SrScPd2Al4 (Amm2) / r2SCAN / cell volume per atom 19 Å³/atom
rhombohedral Fe3CrHf2 (R-3m, no. 166) / r2SCAN / cell volume per atom 14 Å³/atom
trigonal NpCdLaO6 (P-31c, no. 163) / r2SCAN / cell volume per atom 16 Å³/atom
Ni6OF11 (Pm) / r²SCAN+U / cell volume per atom 11 Å³/atom
orthorhombic InCuRbF6 (Imma, no. 74) / r²SCAN+U / cell volume per atom 17 Å³/atom
orthorhombic IrMoV6 (Amm2, no. 38) / r2SCAN / cell volume per atom 13 Å³/atom
tetragonal SnSb (I4mm, no. 107) / r²SCAN+rVV10 / cell volume per atom 30 Å³/atom [observed: SnSb (Fm-3m): volume = 28.79 Å³/atom (diffraction)]
K6SrCl8 (Fm-3m) / r²SCAN+rVV10 / cell volume per atom 32 Å³/atom
cubic Zr2AgSe4 (Fd-3m, no. 227) / r²SCAN+rVV10 / cell volume per atom 25 Å³/atom
rhombohedral CuPtBa6 (R-3, no. 148) / r2SCAN / cell volume per atom 52 Å³/atom
CeOBr2 (P63/mmc) / r²SCAN+rVV10 / cell volume per atom 23 Å³/atom
orthorhombic Ce4N2Te3 (Pnma, no. 62) / r²SCAN+rVV10 / cell volume per atom 27 Å³/atom
hexagonal Ga2CuMg3Y3 (P-62m, no. 189) / r2SCAN / cell volume per atom 22 Å³/atom
tetragonal AlGa2Ti9 (P4/mmm, no. 123) / r2SCAN / cell volume per atom 16 Å³/atom
tavorite-type LiAlPO4F / r2SCAN / cell volume per atom 10 Å³/atom
tetragonal Al2CuIr2MnZr2 (P-4m2, no. 115) / r2SCAN / cell volume per atom 16 Å³/atom